Q: What does r²SCAN give for P2O5 (P321)?
A: The V/N is 10.0 Å³ per atom.
As measured, P2O5 (Pnma) has a volume of 11.69 Å³/atom (diffraction).

Q: What does r2SCAN+rVV10 give for Ba2Zn2TiN4 (P4_2/mcm)?
A: The V/N is 15.7 Å³ per atom.

Task: estimate the r²SCAN result for Ho14Ni3Ga3 (P42/nmc).
Answer: V/N 24.7 Å³ per atom

Task: estimate the r2SCAN+rVV10 result for Cs2SnTe4 (Pnma).
Answer: V/N 41.5 Å³ per atom

Task: estimate the r²SCAN result for Li3GeSb3Te7 (P3m1).
Answer: V/N 30.1 Å³ per atom

Task: estimate the r2SCAN+U result for NiSnSi2O7 (C2).
Answer: V/N 11.2 Å³ per atom

Q: What does r²SCAN give for Zr3Mo3SiC5 (P6_3mc)?
A: The V/N is 12.3 Å³ per atom.

Task: estimate the r²SCAN result for Th4CHS (Imma).
Answer: V/N 23.6 Å³ per atom

Q: What does r²SCAN give for Li3Mg2ZnAs3 (Imm2)?
A: The V/N is 18.7 Å³ per atom.

Q: What does r2SCAN+rVV10 give for IrBe2 (Cmcm)?
A: The V/N is 10.0 Å³ per atom.

Q: What does r²SCAN give for Ni3Cu (Pm-3m)?
A: The V/N is 10.7 Å³ per atom.

Task: estimate the r²SCAN result for KBa5Ru2H13O (P4/m).
Answer: V/N 14.8 Å³ per atom

Task: estimate the r2SCAN+U+rVV10 result for Fe2O(CO2)F4 (P2_1/c).
Answer: V/N 13.4 Å³ per atom

Q: What does r²SCAN give for BeAl2GeO6 (Pnma)?
A: The V/N is 8.5 Å³ per atom.

Q: What does HSE give for TaReSi4 (F222)?
A: The V/N is 13.5 Å³ per atom.

Task: estimate the r²SCAN result for Ta7O16(BO3) (Pm).
Answer: V/N 13.5 Å³ per atom

Task: estimate the r2SCAN+U result for CuPt3O4 (Cmmm).
Answer: V/N 12.4 Å³ per atom

Task: estimate the HSEsol result for IrPTe (Pbca).
Answer: V/N 18.2 Å³ per atom

Q: What does r²SCAN give for MoN (P-6m2)?
A: The V/N is 10.0 Å³ per atom.
As measured, MoN (P63mc) has a volume of 10.01 Å³/atom (diffraction).

Task: estimate the HSE result for Be2Si9S20 (P-42m).
Answer: V/N 23.6 Å³ per atom

Task: estimate the HSE result for CdSb-type ZnSb.
Answer: V/N 24.7 Å³ per atom
Measurements on it find a volume of 24.41 Å³/atom (diffraction).

Q: What does r2SCAN+rVV10 give for ZnSn2O3 (Imm2)?
A: The V/N is 17.1 Å³ per atom.

Task: estimate the r²SCAN result for La2Nd2O5 (C2/m).
Answer: V/N 18.1 Å³ per atom

Task: estimate the HSE06+D3 result for Sb4Te3Se3 (R3m).
Answer: V/N 27.8 Å³ per atom

Q: What does r²SCAN give for L10 CoNi?
A: The V/N is 10.6 Å³ per atom.

Q: What does r2SCAN+rVV10 give for PbSn2PoTe2 (Pnma)?
A: The V/N is 33.5 Å³ per atom.

Task: estimate the r2SCAN+rVV10 result for K2CdGeO4 (Pca2_1).
Answer: V/N 16.3 Å³ per atom

Task: estimate the r2SCAN+U+rVV10 result for NaTi2BrCl8 (P2_1).
Answer: V/N 25.4 Å³ per atom

Task: estimate the r²SCAN result for Rb2Si2O5 (C2/c).
Answer: V/N 16.9 Å³ per atom

Q: What does r²SCAN give for Sc3CoRu3In (R-3m)?
A: The V/N is 16.1 Å³ per atom.

Task: estimate the r2SCAN+rVV10 result for Si3As4O12 (C2).
Answer: V/N 14.4 Å³ per atom

Task: estimate the r²SCAN result for SiP (I4/m).
Answer: V/N 21.2 Å³ per atom
Measurements on SiP (Cmc21) find a volume of 20.64 Å³/atom (293 K, diffraction).